Crystal & Space group & Case & Theory & Shear modulus μ [GPa] & E-modulus [GPa] & experiment \\
\hline
Fe3ScO6 & C2/c & - & r2SCAN+U & 65 & 172 & - \\
Fe3Rh7O15 & P63/mcm & - & r2SCAN+U & 76 & 199 & - \\
Ti2TcAl & Fm-3m & - & r2SCAN & 71.4 & 188 & - \\
GaV3Mo16S32 & P-43m & - & r2SCAN & 49 & 125 & - \\
CaLaNi4Pt6 & P6/mmm & - & r2SCAN & 79 & 205 & - \\
cubic perovskite BaZrO$_3$ & - & - & r2SCAN & 101 & 250 & shear modulus = 97.2 GPa (polycrystal, 96% dense, 298 K), Young's modulus = 240.5 GPa (polycrystal, 96% dense, 298 K) \\
trigonal Fe$_5$Pd & P$\bar{3}$m1 & - & r2SCAN & 72 & 191 & - \\
monoclinic Cu$_3$Os$_4$O$_{12}$ & C2/m & - & r2SCAN+U & 21 & 59 & - \\
monoclinic NaCa$_2$Ni$_2$O$_6$ & C2/c & - & r2SCAN+U & 72 & 181 & - \\
orthorhombic Mg$_3$TeS$_2$ & Cmc2$_1$ & - & r2SCAN+rVV10 & 17 & 47 & - \\
V5Fe2Si & Pn-3m & - & r2SCAN & 103 & 245 & - \\
cattierite (CoS$_2$) & - & - & r2SCAN & 66 & 166 & - \\
Na2Ti7V2TcO22 & R-3 & - & r2SCAN+U & 74 & 190 & - \\
rhombohedral Mg$_3$WO$_6$ & R$\bar{3}$ & without spin polarization & r2SCAN & 74 & 191 & - \\
orthorhombic BaHfSeS$_2$ & Pnma & - & r2SCAN+rVV10 & 31 & 81 & - \\
tetragonal Fe$_3$Ni$_4$Zn & P4/mmm & - & r2SCAN & 80 & 210 & - \\
tetragonal V$_2$O$_5$ & P4/nmm & - & r2SCAN+rVV10 & 34 & 87 & - \\
monoclinic LiNiAl$_2$O$_4$ & C2/m & - & r2SCAN+U & 98 & 245 & - \\
TlFeTe2 & C2/m & - & r2SCAN+rVV10 & 8 & 22 & - \\
Fe2MnSi & Fm-3m & - & r2SCAN & 138 & 344 & - \\
LuCuO3 & P6122 & - & r2SCAN+U & 68.2 & 180 & - \\
orthorhombic BaCo$_2$O$_3$ & Cmc2$_1$ & - & r2SCAN+U & 24 & 66 & - \\
SrCa2Fe6As6 & C2/m & - & r2SCAN & 27 & 70 & - \\
CuV3O8 & P-1 & - & r2SCAN & 38 & 94 & - \\
scheelite-type YAsO$_4$ & - & - & r2SCAN & 77 & 198 & - \\
monoclinic Fe$_2$NF$_3$ & P2$_1$/c & - & r2SCAN+U & 28 & 74 & - \\
triclinic Cu$_5$Ti$_6$Ta$_6$O$_{29}$(OH) & P1 & - & r2SCAN & 34 & 86 & - \\
hexagonal Cr$_2$ZnC & P6$_3$/mmc & - & r2SCAN & 112 & 270 & - \\
orthorhombic LiAlCr$_4$O$_6$ & C222 & - & r2SCAN+U & 46 & 124 & - \\
AlPO4 & I-4 & - & r2SCAN & 24 & 52 & AlPO4 (α-quartz type, P3121): shear modulus = 33.02 GPa (298 K, Hill average from single-crystal constants, ultrasonic pulse) \\
monoclinic CoPd$_2$Te$_2$ & C2 & - & r2SCAN & 29 & 76 & - \\
cubic CdGa$_6$GeAs$_8$ & F$\bar{4}$3m & - & LDA & 35 & 90 & - \\